DFT results

Crystal  Space group  Case  Theory  Theoretical band gap [eV]  observed
rhombohedral NaScSe2  R3m  at the lattice parameters of ScAgSe2  HSE  2.53  -
triclinic Hf2Se4Br3Cl  P1  -  RS-DDH  2.67  -
tetragonal Cd5STe4  I-4  -  DD-PBE0  1.25  -
rhombohedral GeVTe3  R-3  -  PBEsol+DMFT  0.00  -
monoclinic GeS2O8  C2/m  -  PBEsol+D3(BJ)  3.62  -
tetragonal SnRh3  I4/mmm  -2% equibiaxial strain in (100)  r2SCAN+SOC  0.00  -
AgZnVSO3  P1  -  r2SCANh  2.52  -
B3 BeS  -  -1.5% biaxial strain parallel to (111), zero out-of-plane strain  DD-RSH-CAM  4.49  unstrained BeS (F-43m): band gap 5.5 eV
orthorhombic AlMg2Si  Amm2  at the lattice parameters of Mg2GaSi  HISS  0.00  -
monoclinic PtSnS2TeSe  C2/m  +2.4% strain along [010], no Poisson relaxation  N12-SX  1.16  -
tetragonal AgPdMg4  P4/mmm  -  GGA-PBEsol  0.00  -
tetragonal SiI4  I-42m  -  mTASK  4.21  -
tetragonal BaNaSF  P4/nmm  -  CAM-B3LYP  7.31  -
K2Pt3Se4  Fmmm  -  HSE  1.82  -
monoclinic BiTl2YSe4  P2/m  -  DFT-LDA  0.35  -
tetragonal Al5LaY4  P4/mmm  at the lattice parameters of Y4ScAl5  HSE  0.00  -
MgHfF6  C2/m  -  HSE  9.74  -
tetragonal InRhSc4  P4/mmm  -  r2SCAN+D3(BJ)  0.00  -
orthorhombic Si2GeSn  Fmm2  -  ωB97X  4.29  -
MgCdZnO3  R3m  -  HSEsol  2.00  -
rock-salt SrSe  Fm-3m  -2.4% biaxial strain in the (001) plane  DSH  3.58  unstrained SrSe (NaCl structure, Fm-3m): band gap 3.81 eV (2 K, indirect, X-Gamma)
tetragonal Fe2MnTi3  P4/mmm  P = 8 GPa  MGGAC  0.00  -
trigonal Zn2Cd2S3Te  P3m1  -  PBE0  1.06  -
orthorhombic Sn2ZrC3  Imm2  -  B3LYP  2.40  -
tetragonal Al2ZnSe4  P-42m  uniaxial strain ε = -0.75% along [110]  r²SCAN  2.63  unstrained Al2ZnSe4 (I-4): band gap 3.52 eV (13 K, optical energy gap)
orthorhombic Ta3Ti3Si4  Amm2  -  AM05  0.00  -
rhombohedral Al3In2N5  R3m  -  HSE  2.11  -
tetragonal Sr2Cs2AsSb  P4mm  -  r²SCAN  1.57  -
monoclinic Au2ScYO6  P2/m  -  r²SCAN  0.51  -
tetragonal CuWTi  I4mm  at the lattice parameters of TiWAl  MS0  0.00  -
RbNaMg2As2  P4mm  on the lattice of KNaMg2As2  MN15  2.92  -
trigonal SnCaF6  P312  P = 16 GPa  DD-RSH-CAM  12.46  -